Simulation summary

ordered Mg0.5Zn0.5O (P3m1, trigonal) by r2SCAN+D3(BJ) (remark: doubtful: it includes the strain energy of another functional's geometry) -> relative energy vs. the Cm polymorph -0.710 meV per atom
ordered PdTe0.5Se1.5 (Pc, monoclinic) by vdW-DF2 -> DOS near EF (about ±0.4 eV) 0.578 states/eV per atom
CdHg3Pb2Si2P8 (C2) by hybrid DFT (HSE06) -> calculated band gap 0.0 eV
AgF6Rb2Ru (Fm-3m, cubic), at the lattice parameters of Rb2KRuF6 by DFT-PBEsol (remark: doubtful: the average over energy may be far from the value at the Fermi level itself, and can even change the other way) -> DOS near EF (about ±0.2 eV) 0.832 states/eV per atom
NTa (P6_3mc, hexagonal) by PET-MAD-S 1.6 (machine-learned potential) -> total energy with respect to the WC structure type 416.2 meV per atom
AgZnGaSe3 (Cm), +0.5% uniaxial strain along [010] by HSEsol -> calculated band gap 1.0 eV
MoNb2Ru (P4/mmm, tetragonal) by DFT (LDA) (remark: doubtful: it includes the strain energy of another functional's geometry) -> formation enthalpy -0.2 eV atom⁻¹
Al2LaLuO6 (P4/mmm, tetragonal), at a pressure of 3 GPa by DFT (r2SCAN) -> calculated lowest direct bandgap 4.236 eV
BaO6 (C2/c, monoclinic) by DFT-PBEsol -> volume 15 Å^3/atom
Ge2S3 (Pnma) by rev-vdW-DF2 -> calculated lowest direct bandgap 0.420 eV
ilmenite AgO3Sb (R-3, rhombohedral) by r2SCANh -> calculated band gap 1.4 eV; vs experimental value: optical gap 2.5 eV (at room temperature, by spectroscopic ellipsometry, on a pressed pellet)
CS2 (P42/mnm), at 2 GPa by OFR2 -> calculated lowest direct bandgap 2.713 eV